Simulation summary

Task: estimate the PET-MAD-S 1.6 (machine-learned potential) result for Ti2PtSi2 (P4/mbm).
Answer: shear modulus (VRH average) 93.49 GPa, modulus of elasticity (Hill average) 233.6 GPa, C11 320.0 GPa, C12 94.22 GPa, C13 113.5 GPa and C33 171.4 GPa

Q: What does AM05 give for Nb2Ru (P-3m1)?
A: The calculated band gap is 0.00 eV.

Q: What does HSE12s give for the (110) surface plane of Mg5Ag4Cu (P4/mmm) (d_slab = 9.1 Å)?
A: The vacuum work function is 3.98 eV.

Task: estimate the r²SCAN result for the (100) surface plane of YTaIr2Sb2 (Pmn2_1) (d_slab = 11.2 Å).
Answer: surface formation energy 1.62 J/m^2

Task: estimate the LDA result for neutral Sn on the Se site (Sn_Se) (next to 6 Pb) in Pb3SnSe2Te2 (R3m) (pure-element reservoirs, 32-atom supercell) (remark: doubtful).
Answer: E_f 2.17 eV

Q: What does WC give for Zr2Ru3NiSi3 (Amm2)?
A: The N(E) within ~0.4 eV of EF is 0.623 states/eV per atom.

Q: What does PBEsol give for a neutral vacancy on the Al sublattice (V_Al) (next to 6 Al, 2 Ni and 4 Ti) in Ti4NiAl7 (Immm) (36-atom simulation cell)?
A: The N(E) within ~0.4 eV of EF is 0.651 states/eV per atom.

Task: estimate the G0W0+BSE result for CsBrF6 (R-3).
Answer: EB of the lowest-lying direct exciton 2.939 eV, first bright exciton energy EX 4.821 eV and RI at 589 nm (incl. excitons) 1.565

Q: What does HSE06 give for SiSe2 (P21/c)?
A: The calculated maximum bandgap in the neighbourhood of the Fermi energy is 3.289 eV and the calculated highest occupied to lowest unoccupied eigenvalue gap is 3.289 eV.
As measured, SiSe2 (phase not stated) has a band gap of 2.4 eV.

Q: What does r²SCAN give for LaPdNiSb2 (P4/nmm)?
A: The lattice constant a is 4.607 Å, the c lattice constant is 10.09 Å, the mass density is 8.491 g/cm³, the average nearest-neighbor distance ⟨dNN⟩ is 2.737 Å and the minimum distance between any two atoms is 2.508 Å.

Task: estimate the SOGGA result for a neutral vacancy on the S sublattice (V_S) (site 1 of 6) in CdHg3Zn2S6 (P3m1) (pure-element reservoirs, 36-atom supercell) (remark: doubtful: it includes the strain energy of another functional's geometry).
Answer: E_f 1.91 eV

Task: estimate the PET-OMat-S (machine-learned potential) result for W incorporated on the vanadium sublattice (W_V) in ZrVRh6 (P4/mmm) (substituted fraction x = 1/4).
Answer: energy of substitution 0.31 eV

Q: What does HSE06 give for neutral As on the Ga site (As_Ga) (next to 1 As and 3 P) in Ga3Al5P4As4 (R3m) (48-atom simulation cell)?
A: The calculated maximum bandgap in the neighbourhood of the Fermi energy is 0.739 eV and the calculated highest occupied to lowest unoccupied eigenvalue gap is 0.739 eV.

Task: estimate the GW (G0W0@r2SCAN) result for H incorporated on the O sublattice (H_O) (site 2 of 2) in YBiV2O8 (I-4m2) (dopant: H, 4.17%).
Answer: calculated maximum bandgap in the neighbourhood of the Fermi energy 2.460 eV and calculated highest occupied to lowest unoccupied eigenvalue gap 2.460 eV
When undoped Bi0.5Y0.5VO4 (alloy, I41/amd) is measured, the band gap is 2.7 eV (diffuse reflectance onset).

Q: What does HSE06 give for SbTaO4 (Pnna)?
A: The calculated maximum bandgap in the neighbourhood of the Fermi energy is 4.160 eV and the calculated highest occupied to lowest unoccupied eigenvalue gap is 4.160 eV.
Experimentally, SbTaO4 (phase not stated) has a band gap of 3.7 eV (powder).

Task: estimate the r²SCAN result for Mg2Zn3Se5 (I-4m2).
Answer: average electron effective mass 0.16 m_0